First-principles data

r2SCAN run on purple gold (Al2Au), (001)-plane biaxial strain: +2.4%, cell clamped out of plane finished: density of states within about 0.2 eV of the Fermi energy = 0.301 states/eV per atom, Fermi velocity averaged over the Fermi surface = 11.10 10⁵ m/s, E(ε) − E(0) = 15.62 meV/atom, ⟨σ∥⟩ (tension positive) = 5.429 GPa
PBEsol run on Sb2CrO2Te3 [I4/mmm] finished: density of states within about 0.2 eV of the Fermi energy = 0.530 states/eV per atom, spin polarisation of the electronic states near the Fermi level = 28.24 %, Voigt–Reuss–Hill shear modulus = 21.09 GPa, polycrystalline Young's modulus (Hill) = 57.62 GPa, C11 = 108.4 GPa, C12 = 83.67 GPa
r2SCAN run on ZrPdNiSn [F-43m] finished: density of states within about 0.2 eV of the Fermi energy = 0.482 states/eV per atom, Fermi velocity averaged over the Fermi surface = 4.407 10⁵ m/s
r2SCAN-L run on Au2SiSe3 [Imm2] finished: density of states within about 0.2 eV of the Fermi energy = 0.245 states/eV per atom
HSE06 run on Zn2GaGe [R3m, No. 160], at the lattice parameters of GaAl2Ge finished: density of states within about 0.2 eV of the Fermi energy = 0.351 states/eV per atom, Fermi velocity averaged over the Fermi surface = 11.78 10⁵ m/s
PBEsol run on Sc3Sb2 [R-3m, No. 166] finished: density of states within about 0.2 eV of the Fermi energy = 0.975 states/eV per atom
HSE06 run on ZrYBa2O6 [C2/m, No. 12] finished: density of states within about 0.2 eV of the Fermi energy = 0.719 states/eV per atom
LDA run on Ta2HfC3 [Immm, No. 71] finished: density of states within about 0.2 eV of the Fermi energy = 0.275 states/eV per atom
MS-B86bl run on InLa2CaN [P4/mmm, No. 123], at the lattice parameters of SrLa2InN finished: density of states within about 0.2 eV of the Fermi energy = 0.442 states/eV per atom
HSE06 run on Cu2Sb-type AlMnGe finished: density of states within about 0.2 eV of the Fermi energy = 0.261 states/eV per atom, spin polarisation of the electronic states near the Fermi level = -12.40 %, largest single-site spin moment (m_max) = 3.846 μB; vs experiment: ordered moment 1.4 μB (powder, for Mn, neutron diffraction)
WC run on Zn2Rh4HfSi [P4/mmm, No. 123] finished: density of states within about 0.2 eV of the Fermi energy = 0.220 states/eV per atom
rVV10 run on ordered Nb2CSe0.5S0.5Te [Cm, No. 8], (100) plane strained biaxially by +1.5% finished: density of states within about 0.2 eV of the Fermi energy = 0.210 states/eV per atom, E(ε) − E(0) = 6.405 meV/atom, ⟨σ∥⟩ (tension positive) = 3.615 GPa
HSE06 run on Ni5V [Cmmm, No. 65] finished: density of states within about 0.2 eV of the Fermi energy = 0.573 states/eV per atom
WC run on IrCu3 [Pmm2] finished: density of states within about 0.2 eV of the Fermi energy = 0.686 states/eV per atom
AM05 run on PdPtNi2V2 [Pmm2, No. 25] finished: density of states within about 0.2 eV of the Fermi energy = 0.820 states/eV per atom
PBEsol run on Zn3Mo [Pm-3m, No. 221] finished: density of states within about 0.2 eV of the Fermi energy = 0.255 states/eV per atom, Fermi velocity averaged over the Fermi surface = 5.152 10⁵ m/s
PBEsol run on Zn2PtY3 [P-3m1, No. 164], at the lattice parameters of Sc3PtZn2 finished: density of states within about 0.2 eV of the Fermi energy = 0.603 states/eV per atom, ħω_p (directional average) = 4.144 eV, intraband plasma energy for polarisation parallel to the basal plane = 4.314 eV, Drude ħω_p (c-axis component) = 3.779 eV, mean ρ0 × λ over crystal directions = 12.92 10⁻¹⁶ Ω m², in-plane ρλ product = 12.05 10⁻¹⁶ Ω m²
r2SCAN run on Zn2TiMg [Fm-3m, No. 225] finished: density of states within about 0.2 eV of the Fermi energy = 0.469 states/eV per atom, Fermi velocity averaged over the Fermi surface = 3.846 10⁵ m/s, ħω_p (directional average) = 3.773 eV, mean ρ0 × λ over crystal directions = 16.62 10⁻¹⁶ Ω m²
mBEEF run on PtV2Si2 [Immm, No. 71] finished: density of states within about 0.2 eV of the Fermi energy = 0.600 states/eV per atom
PBEsol run on PbSn [R-3m], -3% uniaxial strain along [1-100], other dimensions held finished: density of states within about 0.2 eV of the Fermi energy = 0.177 states/eV per atom, E(ε) − E(0) = 6.028 meV/atom, uniaxial stress (tension positive) = -1.747 GPa
HISS+SOC run on Ti2TaZrN4 [I4/mmm] finished: density of states within about 0.2 eV of the Fermi energy = 0.339 states/eV per atom
r2SCAN+rVV10 run on CuWTi2 [P4/mmm, No. 123], at the lattice parameters of Ti2WAl finished: density of states within about 0.2 eV of the Fermi energy = 0.971 states/eV per atom, Fermi velocity averaged over the Fermi surface = 3.326 10⁵ m/s
HSE12+SOC run on AgNiIrBa [R3m, No. 160] finished: density of states within about 0.2 eV of the Fermi energy = 0.310 states/eV per atom, Fermi velocity averaged over the Fermi surface = 5.253 10⁵ m/s
r2SCAN+rVV10 run on AlMoV4 [P4/mmm, No. 123] finished: density of states within about 0.2 eV of the Fermi energy = 0.783 states/eV per atom
PBEsol run on Pd2Ti [I4/mmm, No. 139], uniaxial ε_[001] = -3%, ε⊥ = 0 finished: density of states within about 0.2 eV of the Fermi energy = 0.680 states/eV per atom, Fermi velocity averaged over the Fermi surface = 3.274 10⁵ m/s, E(ε) − E(0) = 11.75 meV/atom, uniaxial stress (tension positive) = -8.959 GPa
vdW-DF2 run on AgRuMo4W2 [Pmmm, No. 47] finished: density of states within about 0.2 eV of the Fermi energy = 1.101 states/eV per atom
HSE12s run on Pt2Zr2Sr [I4/mmm, No. 139] finished: density of states within about 0.2 eV of the Fermi energy = 0.476 states/eV per atom
PBEsol run on NiAs-type CuSn finished: density of states within about 0.2 eV of the Fermi energy = 0.328 states/eV per atom, Fermi velocity averaged over the Fermi surface = 11.56 10⁵ m/s
PBEsol run on AlIr2Nb [Fm-3m, No. 225] finished: density of states within about 0.2 eV of the Fermi energy = 1.434 states/eV per atom, Fermi velocity averaged over the Fermi surface = 2.305 10⁵ m/s
TM run on Fe4RuHf [F-43m, No. 216] finished: density of states within about 0.2 eV of the Fermi energy = 0.950 states/eV per atom, spin polarisation of the electronic states near the Fermi level = -11.79 %, largest single-site spin moment (m_max) = 2.099 μB
MS2 run on LaYInZn [F-43m] finished: density of states within about 0.2 eV of the Fermi energy = 0.830 states/eV per atom, Fermi velocity averaged over the Fermi surface = 2.816 10⁵ m/s
OFR2 run on Nb2Si3C5 [R3m, No. 160] finished: density of states within about 0.2 eV of the Fermi energy = 0.414 states/eV per atom